{"compound": "Ta4TiAl3", "space_group": "Fmmm, orthorhombic", "method": "LAK", "density of states within about 0.2 eV of the Fermi energy [states/eV per atom]": 0.795}
{"compound": "Ba2Ni3PdP8", "space_group": "P-4m2", "method": "HLE17", "density of states within about 0.4 eV of the Fermi energy [states/eV per atom]": 0.367}
{"compound": "Ag2Au6GeSb", "space_group": "C2, monoclinic", "method": "HISS", "cell volume per atom [A^3/atom]": 18.3}
{"compound": "TaNb4P5", "space_group": "R-3m", "system": "at 6 GPa", "method": "r2SCAN", "calculated band gap [eV]": 0.00}
{"compound": "Al2O3", "space_group": "Pnma", "method": "HSE06", "cell volume per atom [A^3/atom]": 11.2, "observed": "Al2O3 (R-3c): volume = 8.49 Å³/atom (diffraction)"}
{"compound": "NbPbAs", "space_group": "P4/nmm, tetragonal", "method": "PBEsol", "cell volume per atom [A^3/atom]": 20.8}
{"compound": "UGeSe", "space_group": "I4/mmm, tetragonal", "system": "[001] axis strained uniaxially by +0.5%", "method": "PET-OMat-S (machine-learned potential)", "cell volume per atom [A^3/atom]": 21.6, "observed": "unstrained UGeSe (I4/mmm): volume = 21.87 Å³/atom (diffraction)"}
{"compound": "Hf2Sn3S10", "space_group": "C2/m, monoclinic", "method": "r²SCAN+D3(BJ)", "directional harmonic mean hole mass ⟨1/mh*⟩⁻¹ [mₑ]": 0.802}
{"compound": "ordered BBr1.5I1.5", "space_group": "Pm, monoclinic", "system": "external pressure of 2 GPa", "method": "HSE06+D3", "distance from I to its farthest first-shell neighbor [angstrom]": 2.103, "volume change [%]": -22.58}
{"compound": "Bi2TeO6", "space_group": "Aea2", "system": "+1.5% biaxial strain in the (001) plane, other dimensions held", "method": "BEEF-vdW", "calculated band gap [eV]": 1.47}
{"compound": "CoNiPt2", "space_group": "Pmmm, orthorhombic", "system": "Pmmm ordered phase, 50% dissimilar pairs", "method": "BEEF-vdW", "remark": "doubtful: it includes the strain energy of another functional's geometry", "energy relative to the Pmmm ordering with 17% unlike pairs [meV per atom]": -6.485}
{"compound": "Rh2Cu3", "space_group": "R-3m", "method": "AM05", "ΔHf [eV/atom]": 0.05}
{"compound": "Ca3HgO", "space_group": "Pm-3m, cubic", "method": "PBEsol", "remark": "doubtful", "shear sound speed (polycrystalline) [km s⁻¹]": 2.599, "θD from the mean sound velocity [K]": 306.8}
{"compound": "Mg3HfIr8", "space_group": "P3m1, trigonal", "system": "cell parameters taken from Mg3HfCo8", "method": "HSE06", "calculated band gap [eV]": 0.00}
{"compound": "C22H12S2", "space_group": "P21, monoclinic", "system": "external pressure of 4 GPa", "method": "HSE06+D3(BJ)", "calculated direct gap Eg,dir [eV]": 1.869, "directional harmonic mean hole mass ⟨1/mh*⟩⁻¹ [mₑ]": 1.720}
{"compound": "C22H24O4", "space_group": "P-1", "method": "r²SCAN+rVV10", "remark": "doubtful: the cell isn't fully relaxed", "average electron effective mass [mₑ]": 3.45}